## Na2CdMnCl6 (R3), neutral Na vacancy (site 1 of 2), 30-atom cell, from the pure elements
r2SCAN results
formation energy: 4.34 eV

## MoTaW₂ (No. 71), (010) surface plane, 4.5 Å film
r2SCAN results
electron work function: 4.57 eV

## SnInS2Br (P21/m)
rev-vdW-DF2 results
remark: doubtful
harmonic average of the effective mass of holes over crystal directions: 0.529 m₀

## Ag2GeS3 (Cmc21), Bi substituting for Ge, 1 in 6
PBEsol results
ΔE_sub: 1.05 eV

## silver aluminum disulfide (No. 156), carbon incorporated on the sulfur sublattice (CS) (4-fold site), 1 in 18
r2SCAN results
unit cell dimension a: 3.500 Å
c: 6.858 Å
average distance from the impurity site to the 4 nearest atoms: 2.107 Å
relative change in volume per atom: -0.876 %

## Ba3Ge2Te6 (I4/mmm)
PBEsol results
density of states N(E) averaged over approximately E_F ± 0.4 eV: 0.276 states/eV per atom

## stannite-type CdCu₂SnTe₄, iridium incorporated on the cadmium sublattice (IrCd), 1 in 4
r2SCAN+D3(BJ) results
ΔE_sub: 2.20 eV

## Au₃Ba₂SnZn₄ (No. 21), neutral antisite tin on the gold sublattice (SnAu) (4-fold site), 30-atom cell
PBEsol results
density of states N(E) averaged over approximately E_F ± 0.4 eV: 0.497 states/eV per atom

## AuIn₄IrSr₂ (No. 38), neutral iridium vacancy (VIr), 32-atom cell
HSE06 results
density of states N(E) averaged over approximately E_F ± 0.4 eV: 0.383 states/eV per atom

## As₄CaCo₄La (No. 123), (101) surface plane, 14.8 Å film
vdW-DF2 results
electron work function: 4.70 eV

## AlCo₃NbNi₃ (No. 38), gallium incorporated on the aluminum sublattice (GaAl), 1 in 4
SevenNet-0 (machine-learned potential) results
ΔE_sub: 0.66 eV

## AlAu₅Pd₆ (No. 71)
r2SCAN+SOC results
density of states N(E) averaged over approximately E_F ± 0.4 eV: 0.374 states/eV per atom

## Ag₄InSc₅ (No. 123)
HSEsol results
computed electronic band gap: 0.00 eV

## AlIn₃N₆Sc₂ (No. 157), arsenic incorporated on the nitrogen sublattice (AsN) (next to 3 In and 1 Sc), 1 in 18
r2SCAN results
unit cell dimension a: 6.091 Å
c: 5.514 Å
average distance from the impurity site to the 4 nearest atoms: 2.483 Å
relative change in volume per atom: 3.498 %

## Mg3Zn3S2Te4 (P1), Cu substituting for Mg (next to 2 S and 2 Te), 1 in 9
HSE06 results
unit cell dimension a: 4.262 Å
b: 8.480 Å
c: 9.550 Å
average distance from the impurity site to the 4 nearest atoms: 2.510 Å
relative change in volume per atom: -1.291 %

## A15 Nb3Pt (Pm-3n), Pb substituting for Nb, 4.17% Pb
r2SCAN results
density of states N(E) averaged over approximately E_F ± 0.4 eV: 0.915 states/eV per atom

## CaPtSi (P21/c), (010) surface, 11.5 Å film
r2SCAN results
electron work function: 3.47 eV

## Rh₅RuY₆ (No. 65)
r2SCAN+SOC results
remark: doubtful: it includes the strain energy of another functional's geometry
formation energy from the elements: -0.81 eV/atom

## Al₃CoSc₂ (No. 194)
MACE-MPA-0 (machine-learned potential) results
second-order elastic constant C44: 72.53 GPa
ν_H: 0.255
longitudinal acoustic velocity (polycrystalline average): 7.135 km/s
aggregate shear-wave velocity V_S: 4.093 km/s
Debye temperature from elastic constants: 530.4 K

## Cd₆SSe₂Te₃ (No. 21), neutral cadmium vacancy (VCd) (next to 2 Se and 2 Te), 24-atom cell, from the pure elements
SevenNet-0 (machine-learned potential) results
formation energy: 1.87 eV

## TaW₃ (No. 71)
HSE06 results
computed electronic band gap: 0.00 eV

## Hf₅S₂Se₁₀Zr (No. 1)
vdW-DF-cx results
remark: doubtful: it includes the strain energy of another functional's geometry
formation energy from the elements: -1.47 eV/atom

## Heusler AlCu₂Sc
AM05 results
formation energy from the elements: -0.42 eV/atom

## GaIn₂Mg₅ (No. 139)
r2SCAN results
formation energy from the elements: -0.09 eV/atom

## AcHO₂ (No. 4), (100) surface plane, 4.2 Å film
PBEsol results
surface energy σ: 0.53 J/m²

## C₃Cr₂Y₂ (No. 12), (010) surface plane, 6.7 Å film
r2SCAN results
computed electronic band gap: 0.00 eV

## Pd2Ag7 (P-62m)
EAM (force field) results
second-order elastic constant C44: 17.66 GPa
ν_H: 0.375
longitudinal acoustic velocity (polycrystalline average): 3.723 km/s
aggregate shear-wave velocity V_S: 1.663 km/s
Debye temperature from elastic constants: 218.3 K

## InN₄Sc₂Y (No. 12), neutral nitrogen vacancy (VN) (next to 1 In, 3 Sc and 2 Y), 32-atom cell, from the pure elements
PBEsol results
formation energy: 2.81 eV

## Cd2SnO4 (C2/m)
MACE-MPA-0 (machine-learned potential) results
remark: without LO-TO splitting
maximum zone-center phonon frequency (no LO-TO splitting): 610 cm^-1

## chalcopyrite ZnSnAs2 (I-42d), Ti substituting for Sn, 10% Ti
PBEsol results
computed largest E_g near the Fermi energy: 0.342 eV
computed gap between the highest occupied and lowest unoccupied levels: 0.342 eV
expt.: undoped ZnSnAs2 (I-42d): band gap 0.75 eV

## Co₂Sb₂Sr (No. 139)
HSE06 results
remark: doubtful: it includes the strain energy of another functional's geometry
formation energy from the elements: -0.40 eV/atom

## HfN₄Ti₂Zr (No. 166), (11-20) surface plane, 6.2 Å film
HSE06 results
computed electronic band gap: 0.00 eV